GGA-PBEsol gives ordered YSc₂.₅In₀.₅N₄ (Cmmm) a formation energy of -1.7 eV per atom.

GGA-PBEsol gives matlockite PbFCl (100) (10.2 Å thick layer) a theoretical band gap of 3.4 eV. Experimentally, bulk PbFCl (P4/nmm) has a band gap of 5.2 eV (single crystal, reflection spectroscopy).

r²SCAN gives Sn-site Bi in SnGe₂O₆ (C2/c) (substitution level 1/4) a net spin moment of the cell of 1 μB and a largest spin moment on one atom of 0.185 μB.

r²SCAN predicts that the neutral Sc vacancy in Sc₂CO (R3̄m) (periodic cell with 28 atoms) has a mean outward shift of the defect site's first shell of neighbours of 0.143 Å and a largest shift of a host atom of 0.200 Å.

GGA-PBEsol gives O-site Cl (next to 1 Al, 1 Cu and 2 In) in ordered CuIn₀.₅Al₀.₅O₂ (C2/m) (doped with 6.25% chlorine) a lattice constant a of 11.54 Å, a lattice constant b of 3.044 Å, a lattice constant c of 5.567 Å, a mean distance from the doped site to its 4 nearest neighbours of 2.547 Å and a change in volume per atom of 3.075 %.

PET-OMAD-S (machine-learned potential) gives fluorite-type Sn₂Pt (111) (15.1 Å thick layer) a surface energy of 0.6 J/m².

PBE+D3(BJ) predicts that CuPt-ordered In₀.₅Ga₀.₅Sb (112̄0) (8.9 Å thick layer) has a theoretical smallest direct gap of 0.994 eV. In experiments on bulk In0.5Ga0.5Sb (alloy, F-43m), the band gap is 0.34 eV.

PBE+D3 predicts that Cs₂CaZnBr₆ (cesium calcium zinc bromide) (Fm3̄m) has a bulk modulus of 28 GPa.

GGA-PBEsol predicts that Ta-site W (site 2 of 2) in ScAlTa₂O₈ (scandium aluminum tantalum oxide) (Imm2) (substitution level 1/6) has a theoretical widest gap near the Fermi level of 1.979 eV and a theoretical gap between filled and empty levels of 0.203 eV.

HSE03 predicts that GaAl5N6 (P31m) has a theoretical widest gap near the Fermi level of 4.942 eV and a theoretical gap between filled and empty levels of 4.942 eV.

DFT-LDA gives a nanosheet of ordered SnS₀.₅Se₀.₅ (Amm2) (number of layers: 2) an electron effective mass of 0.11 electron masses.

GGA-PBEsol predicts that rock salt cesium chloride (001) (6.9 Å thick layer) has a surface energy of 0.1 J/m².

r²SCAN gives WTiC2 (P-6m2) a formation energy of -0.5 eV per atom.

PET-OMat-S (machine-learned potential) gives In4PAs3 (Pmm2) a formation energy of -0.2 eV per atom.

HSE06@PBE predicts that ordered Mg₀.₅Zn₀.₅O (112̄0) (P3m1) (9.8 Å thick layer) has an ionization energy of 7.2 eV.

GGA-PBE gives D03 NbTi₃ a magnetic moment of 0.4 μB per atom.

GGA-PBE predicts that Al substituting for Zn (site 4 of 4) in Mg3Zn5O8 (Cm) (1 in 10) has a theoretical widest gap near the Fermi level of 1.564 eV and a theoretical gap between filled and empty levels of 0.000 eV.

GGA-PBE gives LuYSe₂F₂ (R3̄m) a formation energy of -2.8 eV per atom.

GGA-PBEsol gives B-site Cl in MgBC (P6̄m2) (doped with 12.5% chlorine) a density of states within about 0.4 eV of the Fermi level of 0.271 states/eV per atom.

GGA-PBEsol predicts that a neutral Sn vacancy in TaSnS2 (P63/mmc) (32-atom cell) has a density of states within about 0.4 eV of the Fermi level of 0.371 states/eV per atom.

DFT-LDA gives TiSiN₂O (Cm) an electron effective mass of 1.74 electron masses.

rVV10 gives a sheet of molysite (FeCl3) (R-3) (3 layers) (remark: not the ground state) a largest spin moment on one atom of 3.815 μB.

GGA-PBEsol gives the (010) surface of TiIrSi (Pnma) (3.8 Å film) a density of states within about 0.2 eV of the Fermi level of 0.908 states/eV per atom.

GGA-PBE gives calcium chromate (110) (I4₁/amd) (13.0 Å thick layer) (remark: doubtful) an ionization energy of 7.5 eV.

r²SCAN gives alpha-cristobalite-like carbon dioxide (100) (8.1 Å thick layer) an ionization energy of 8.7 eV.

DFT-LDA gives I substituting for Se (site 4 of 8) in NbW2MoSe8 (P3m1) (1 in 24) a density of states within about 0.4 eV of the Fermi level of 0.283 states/eV per atom.

SevenNet-l3i5 (machine-learned potential) gives Mg₄SnPbO₈ (magnesium tin lead oxide) (F4̄3m) a transverse speed of sound in a polycrystal of 3.046 km/s and an elastic Debye temperature of 443.0 K.

r²SCAN predicts that alpha-molybdenum diboride (P6/mmm) has a formation energy of -0.3 eV per atom. In experiments on it, the formation enthalpy is -96.3 kJ/mol (hexagonal, 298 K).

rSCAN gives Si₄GeC₃ (P4̄3m) (remark: doubtful) a density of states within about 0.4 eV of the Fermi level of 0.091 states/eV per atom.

GGA-PBEsol gives MgCdZn2O4 (P3m1) a lowest optical phonon at the zone centre (negative if imaginary) of 46.07 cm⁻¹.

GGA-PBEsol predicts that MgB₂TiO₆ (R3̄) has a formation energy of -2.8 eV per atom.

PBE+rVV10L predicts that Mo-site Ta in Nb-Mo-Al compound NbMoAl₁₀ (R3̄) (substitution level 1/4) (remark: doubtful: it includes the strain energy of another functional's geometry) has a substitution energy of 0.3 eV.